Computed values

Crystal	Symmetry	System	Method	Result	measured
tetragonal Ru₁₈Ni₆Ca₉K₂P₂₄	P4mm, no. 99	-	DFT (r2SCAN)	E_form -0.91 eV/atom	-
KGaAl2Te4	C2/c	-	DFT (r2SCAN)	density 3.93 g cm⁻³; energy above the convex hull of competing phases 66 meV per atom; energy of cohesion 3.15 eV/atom	-
SnN2	Pa-3	-	DFT (r2SCAN)	V/N 11.0 Å³/atom	-
hexagonal CrNbSi	P-62m, no. 189	-	DFT (r2SCAN)	mean energy for a set of vacant lattice sites 2.08 eV	-
rhombohedral ReW₃Zr₂ (20-25)	R-3m, no. 166	-	DFT (r2SCAN)	work function 3.84 eV	-
BeSnP2	I-42d	-	hybrid DFT (HSE06)	computed lowest direct bandgap 1.77 eV; computed E_g^SOC 1.61 eV	-
trigonal NiCu₂Ge (0001)	P-3m1, no. 164	slab: large	RPBE	CH₃ adsorption energy using the revised PBE functional of Hammer, Hansen and Nørskov 1.20 eV	-
triclinic Ti₉Bi₄O₁₈	P-1, no. 2	-	DFT (r2SCAN)	rigidity modulus 22 GPa; E 57 GPa	-
MgTi2B6	C2/m	-	DFT (r2SCAN)	E_form -0.79 eV/atom	-
tetragonal In₁₃Cd₂Pt₈LiCs	P-4m2, no. 115	-	r²SCAN+rVV10	V/N 21.8 Å³/atom	-
orthorhombic IrTbSi (201)	Pnma, no. 62	-	DFT (PBEsol)	surface energy σ 1.61 J/m^2	-
tetragonal ordered MgTe₀.₈S₀.₂	I-4m2, no. 119	-	hybrid DFT (HSE06)	computed lowest direct bandgap 3.06 eV; computed E_g^SOC 2.78 eV	-
tetragonal Sc₃HfSiO₁₆As₃	P-4m2, no. 115	-	DFT (r2SCAN)	computed electronic band gap 4.48 eV	-
tetragonal BeLa₂Li₄SiO₈	P-42m, no. 111	-	an estimate of Ce³⁺'s light (PBEsol ΔSCF and a learned potential's force constants, scaled to measurement)	estimated E_em (Ce³⁺, 5d→4f) 2.75 eV	-
tetragonal CuB₂O₄	I-4, no. 82	-	r²SCAN+U	E_form -2.10 eV/atom	-
tetragonal Y₂SrTe₄	I-42d, no. 122	-	r²SCAN+rVV10	density 5.99 g cm⁻³; energy above the convex hull of competing phases 72 meV per atom; energy of cohesion 4.67 eV/atom	-
Th3Si4	Immm	-	DFT (r2SCAN)	rigidity modulus 52 GPa; E 133 GPa	-
Li3Mn2TaO6	Fddd	-	r²SCAN+U	V/N 9.9 Å³/atom	-
orthorhombic HfCdBa₂O₅	Pmm2, no. 25	-	hybrid DFT (HSE06)	computed electronic band gap 2.94 eV	-
rhombohedral ZrTe	R-3m, no. 166	-	DFT (r2SCAN)	V/N 29.0 Å³/atom	ZrTe (P-6m2): volume 23.68 Å³/atom (diffraction)
FeVSi2O6	P21/c	-	r²SCAN+U	rigidity modulus 60 GPa; E 153 GPa	-
orthorhombic Ni₂Zr₂Hf (120)	Pnnm, no. 58	no spin	DFT (r2SCAN)	surface energy σ 1.90 J/m^2	-
monoclinic InMg₄SbTe₄	P2₁, no. 4	-	hybrid DFT (HSE06)	magnetization M 0.00 μB/atom	-
tetragonal BeZn₂HgTe₄ (001)	I-42m, no. 121	-	r²SCAN+rVV10	surface energy σ 0.50 J/m^2	-